We ran revPBE on α-iron(III) oxide in R$\bar{3}$c and found that its isotropic modulus of rigidity is 64.3 GPa, its orientation-averaged Young's modulus is 170 GPa, its isotropic transverse contraction ratio is 0.326, its C11 is 273 GPa, its C12 is 132 GPa and its C13 is 103 GPa. As measured, Fe2O3 (R-3c) has a shear modulus of 95.2 GPa (hematite, isotropic polycrystalline average), a Young's modulus of 200 GPa (hematite, approximate), a Poisson's ratio of 0.311 (298 K) and a C11 of 355.9 GPa (single crystal, 298 K, ultrasonic).
When Cs2TeI6 in Fm-3m (on the r2SCAN+rVV10 structure) is calculated with QSGW, the theoretical electronic band gap is 2.59 eV. Experimentally, Cs2TeI6 (Fm-3m) has a band gap of 1.5 eV (indirect).
When monoclinic Zn$_2$MoO$_4$(SeO$_3$) in P2$_1$ is calculated with PBE+U, the cell parameter a is 5.188 Å, the lattice parameter b is 8.765 Å, the cell length c is 7.403 Å and the β is 98.40 °.
When orthorhombic lithium copper vanadate is calculated with r2SCAN0, the heat of formation is -2.12 eV per atom.
When ThO2 in Fm-3m is calculated with PBEsol, at 300 K with vibrations, on the crystal relaxed again in that, the V/N is 14.4 Å3/atom. In the lab, it shows a volume of 14.57 Å³/atom (diffraction).
When C14 zirconium dialuminide is calculated with PBE0, the V/N is 17.5 Å3/atom.
When Pt2B in P63/mmc is calculated with PBE0, the magnetic moment per atom is 0.07 μB per atom.
We ran r²SCAN on Na2ZnSn2S6 in Fdd2 and found that its V/N is 25.8 Å3/atom. When Na2ZnSn2S6 (Fdd2) is measured, the volume is 25.28 Å³/atom (293 K, diffraction).
When tetragonal ruthenium(IV) oxide in P4$_2$/mnm is calculated with PBE+D3, the V/N is 10.5 Å3/atom. In experiments on it, the volume is 10.46 Å³/atom (diffraction).
When monoclinic KEuPSe$_4$ in P2$_1$/m is calculated with r²SCAN, the heat of formation is -1.16 eV per atom.
When monoclinic Li$_2$In$_2$GeS$_6$ in Cc (r2SCAN-optimized structure) is calculated with G₀W₀@PBE, the theoretical electronic band gap is 3.50 eV. In experiments on it, the band gap is 3.45 eV.
We ran revPBE+D3 on thortveitite-type manganese(II) pyrophosphate (remark: D3 may have made this false) and found that its μ$_{spin}$(Mn) is 4.14 μ_B.
We ran vdW-DF-cx on Ba6BiB3S12 in P21/c and found that its V/N is 24.7 Å3/atom. In experiments on it, the volume is 25.68 Å³/atom (293 K, diffraction).
When orthorhombic cadmium orthostannate in Pbam (r2SCAN-optimized structure) is calculated with DD-RSH-CAM with spin-orbit coupling, the theoretical electronic band gap is 2.96 eV.
When Nowotny–Juza lithium zinc nitride is calculated with BEEF-vdW, the heat of formation is -0.24 eV per atom. In the lab, it shows a formation enthalpy of -137 kJ/mol (powder, high-temperature oxide melt drop solution calorimetry).
We ran revPBE+D3 on zincblende silicon carbide and found that its cell parameter a is 4.333 Å. In the lab, it shows a = 4.359 Å (3C cubic zincblende, powder diffraction reference card).